First-principles data

When unstrained AgCrSe2 (hexagonal delafossite-type, polar R3m) is measured, the saturation moment per atom is 0.7 μB (single crystal, in a saturating field, pulsed-field magnetization). With LDA, we obtain for the silver chromium selenide AgCrSe2 (R3m) (+1% (0001) biaxial strain) a magnetic moment per atom of 0.75 μB/atom. With r²SCAN, we obtain for Cu3VSe2S2 (Cmm2) (-2.4% (010) biaxial strain) an average electron effective mass of 1.47 m_0. Calculations on Ti2TaC2Si (P63mc) with PBE yield an atomic volume of 12.3 Å3/atom. With PW91, we obtain for the gold indium arsenide AuInAs2 (P4/mmm) (remark: doubtful: it includes the strain energy of another functional's geometry) a formation energy of 0.27 eV atom⁻¹. With r²SCAN+rVV10, we obtain for the scandium chloride ScCl3 (R-3) (remark: without LO-TO splitting) a highest Γ-point phonon frequency of 358 cm⁻¹. Calculations on KLaCo2O6 (P4/mmm) with MACE-MPA-0 (machine-learned potential) (remark: without LO-TO splitting) yield a highest Γ-point phonon frequency of 390 cm⁻¹. With rVV10, we obtain for the vanadium tin telluride VSnTe4 (P2/m) (keeping the VPtTe4 lattice) an electronic DOS in a window of about ±0.2 eV centered on the Fermi energy of 0.865 states/eV per atom, a near-EF spin polarization of 36.79 % and a highest spin magnetic moment among all atomic sites of 1.170 Bohr magnetons. With HSE06@PBE, we obtain for ordered Na0.5Li0.5Ta0.5Nb0.5O3 (R3) (+2.4% (0001) biaxial strain) a theoretical E_gap of 4.96 eV. Calculations on a 2D form of ordered TiS0.5Se1.5 (keeping the Sn2SSe3 lattice) with PBE yield an avg. NN distance rNN of 2.485 angstrom, a z_max − z_min of the atomic positions of 2.883 angstrom and a mean distance d_avg of the 6 nearest atoms from the Ti site of 2.606 angstrom. Calculations on PtCuAl (P3m1) with PBEsol yield a ⟨ρλ⟩ (orientational average) of 8.168 10⁻¹⁶ Ω m², an in-plane ρλ product of 8.436 10⁻¹⁶ Ω m², a ρλ product along [001] of 7.681 10⁻¹⁶ Ω m², a Voigt-Reuss-Hill Poisson ratio ν_VRH of 0.343, a longitudinal wave velocity of the polycrystalline aggregate of 4.674 km/s and a shear sound speed (polycrystalline) of 2.285 km/s. With PBEsol, we obtain for Pb3S2Se (P-3m1) ([11-20] axis strained by +1.5%, remaining dimensions unchanged) an avg. NN distance rNN of 2.975 angstrom, a shortest Pb–neighbor distance in the first coordination shell of 2.953 angstrom and a maximum first-shell Pb–neighbour separation r_max of 3.057 angstrom. Calculations on the indium gallium phosphide In5GaP6 (P-4m2) with r²SCAN yield an average electron effective mass of 0.09 m_0. With PBE+D3(BJ), we obtain for InGa3Se4 (P3m1) a mh* (harmonic average over directions) of 0.184 m_0. Calculations on the ruthenium cobalt nickel silicide RuCo2NiSi8 (R3m) (under 2.5 GPa) with r²SCAN yield a volume change of -1.273 %. Measurements on Rb2ZrCl6 (Fm-3m) find a volume of 29.29 Å³/atom (diffraction). With SevenNet-0 (machine-learned potential), we obtain for vacancy-ordered double perovskite Rb2ZrCl6 (Fm-3m) an atomic volume of 31.6 Å3/atom. With PET-MAD-S 1.6 (machine-learned potential), we obtain for the lutetium fluoride LuF3 (P-3m1) (+2.4% biaxial strain in (0001), no Poisson relaxation) an E_strained − E_unstrained of 10.01 meV atom⁻¹ and an average in-plane stress (tensile positive) of 4.589 GPa. Calculations on InGa2BN4 (P3m1) (under 12 GPa) with r²SCAN yield a theoretical E_gap of 1.41 eV. Calculations on LuSi2NbO8 (I-4m2) (+2.4% biaxial strain in the (100) plane) with HSE06@PBE yield a theoretical minimum direct energy gap of 4.986 eV. Calculations on Li2MgNb2O7 (I4/mmm) with SevenNet-l3i5+D3(BJ) (machine-learned potential) yield an atomic volume of 11.7 Å3/atom. Calculations on Pb2TiVO6 (P4/mmm) with PBE yield an atomic volume of 12.2 Å3/atom. With PBE, we obtain for MnCoPd3Fe3 (P-4m2) (remark: doubtful) an electronic DOS in a window of about ±0.2 eV centered on the Fermi energy of 0.660 states/eV per atom, a near-EF spin polarization of -49.68 % and a highest spin magnetic moment among all atomic sites of 3.760 Bohr magnetons. With SevenNet-l3i5 (machine-learned potential), we obtain for CuPt-ordered Ga0.5Al0.5As (ε_[0001] = -0.75%, uniaxial) an atomic volume of 23.6 Å3/atom. With r²SCAN, we obtain for InGa5SbAs5 (P3m1) (+2% biaxial strain in (0001), no Poisson relaxation) an E_strained − E_unstrained of 8.750 meV atom⁻¹ and an average in-plane stress (tensile positive) of 2.868 GPa. With PBE, we obtain for Zr3GeO8 (Immm) a length of lattice vector a of 6.387 angstrom, a lattice parameter b of 6.788 angstrom, a c of 6.789 angstrom, a calculated density of 5.352 g/cm³, an avg. NN distance rNN of 2.003 angstrom and a shortest Zr–neighbor distance in the first coordination shell of 2.058 angstrom.